Simulation summary

GGA-PBE gives α-PbO2-type SnO2 in Pbcn a calculated direct band gap of 0.963 eV. As measured, SnO2 (Pbcn) has a band gap of 3.74 eV (film, optical transmission).
HSE06@PBE gives BiBaS2F in P4/nmm a calculated direct band gap of 1.365 eV.
SCAN gives AlN in F-43m (+0.8% uniaxial strain along [111]) a calculated direct band gap of 4.759 eV. In the lab, AlN (F-43m) shows a smallest direct gap of 5.93 eV (film, spectroscopic ellipsometry).
HSE predicts that beta-bismuth monoiodide has a calculated direct band gap of 1.051 eV. Measurements on it find a band gap of 0.14 eV (ARPES on cleaved).
PBE+D3(BJ) gives CaGeF4 in P4/nmm a calculated direct band gap of 4.213 eV.
GGA-PBEsol predicts that NbTaO5 in Pm has a calculated direct band gap of 2.849 eV.
rev-vdW-DF2 gives CdI2-type zirconium diselenide a calculated direct band gap of 1.000 eV. When it is measured, the smallest direct gap is 1.61 eV.
r²SCAN gives Al4AsP3 in P-43m a calculated direct band gap of 1.640 eV.